formula & symmetry & system & method & remark & average volume per atom [Å3/atom] & observed \\
\hline
PbBi2S4 & R-3m, No. 166 & - & rev-vdW-DF2 & - & 26 & PbBi2S4 (Pnma): volume 25.03 Å³/atom (diffraction) \\
ordered InAs0.5P0.5 & Pmc2_1, No. 26 & - & r2SCAN meta-GGA & - & 27 & - \\
FeCd2Al3Ga3 & P-62m, No. 189 & - & r2SCAN meta-GGA & doubtful & 17 & - \\
Sc3Ag3CrSe8 & R-3m, No. 166 & - & DFT (PBEsol) & - & 22 & - \\
AlBi2Se4 & R-3m, No. 166 & - & rVV10 & - & 26 & - \\
Mo5Fe & C2/m & - & MACE-MPA-0 (machine-learned potential) & - & 15 & - \\
SrSi6 & P4/mmm & - & rMS-RPBEl & - & 20 & - \\
Cd3SnSe2Te2 & R3m, No. 160 & - & PET-MAD-S 1.6 (machine-learned potential) & - & 27 & - \\
MnPtS2 & R-3m, No. 166 & - & r2SCAN meta-GGA & doubtful: it relaxed to a cell whose proportions differ from the given one's by over 8% & 17 & - \\
spinel Ni2GeO4 & - & -3% uniaxial strain along [110] & DFT (PBEsol) & - & 10 & - \\
MgIn5O8 & F-43m, No. 216 & - & DFT (PBEsol) & - & 14 & - \\
Mn7Ru & I4/mmm, No. 139 & - & SevenNet-0 (machine-learned potential) & - & 11 & - \\
Zr2PdSi2 & Immm, No. 71 & +2% uniaxial strain along [010] & DFT (PBEsol) & - & 17 & - \\
Li2RhGa & F-43m & - & r2SCAN meta-GGA & - & 13 & volume 13.72 Å³/atom (diffraction) \\
SnW3Se8 & Imm2, No. 44 & - & r2SCAN+D3(BJ) & - & 22 & - \\
CGa4Cl6O & R3m, No. 160 & at 1 GPa & PET-MAD-S 1.6+D3(BJ) (machine-learned potential) & - & 24 & - \\
IrAuS4 & P2/m & +1.5% biaxial strain in the (001) plane & r2SCAN meta-GGA & - & 19 & - \\
A15 V3Sn & Pm-3n & -1.2% uniaxial strain along [111] & DFT (PBEsol) & - & 15 & unstrained V3Sn (Pm-3n): volume 15.44 Å³/atom (diffraction) \\
Mn2Co3Sn & Cmmm, No. 65 & - & DFT (PBEsol) & - & 12 & - \\
ZrCrRh2 & Pmmm, No. 47 & - & r2SCAN meta-GGA & - & 16 & - \\
RhSbS & Pmn2_1, No. 31 & -1.5% uniaxial strain along [100] & DFT (PBEsol) & - & 19 & - \\
InAl2P2Sb & Imm2, No. 44 & - & DFT-LDA & - & 24 & - \\
SrTaH7 & P2_1/m, No. 11 & at 6 GPa & DFT (PBEsol) & - & 9 & - \\
ordered Hf0.75Zr0.25S2 & R-3m, No. 166 & - & HSE06+D3 & - & 23 & - \\
NaSnF2Br & P2_1/m, No. 11 & - & HSE06 hybrid DFT & - & 21 & - \\
Na3BrI2 & Cc, No. 9 & P1 order with 56% unlike pairs & MACE-MPA-0 (machine-learned potential) & - & 42 & - \\
Ga8Si3GeO4 & C2 & +3% biaxial strain in the (100) plane & PET-MAD-S 1.6 (machine-learned potential) & - & 17 & - \\
Ag5PS4Cl2 & Amm2, No. 38 & - & DFT (PBEsol) & - & 20 & volume 21.53 Å³/atom (diffraction) \\
YHfTi2N4 & P2/m, No. 10 & - & DFT (PBEsol) & - & 11 & - \\
CuPN2 & I-42d, No. 122 & -2.4% biaxial strain in the (001) plane & PET-MAD-S 1.6 (machine-learned potential) & - & 9 & - \\
Cd2InSbO6 & R3 & - & HSE06 hybrid DFT & - & 13 & - \\
CaLaInSn & Amm2, No. 38 & - & DFT (PBEsol) & - & 31 & - \\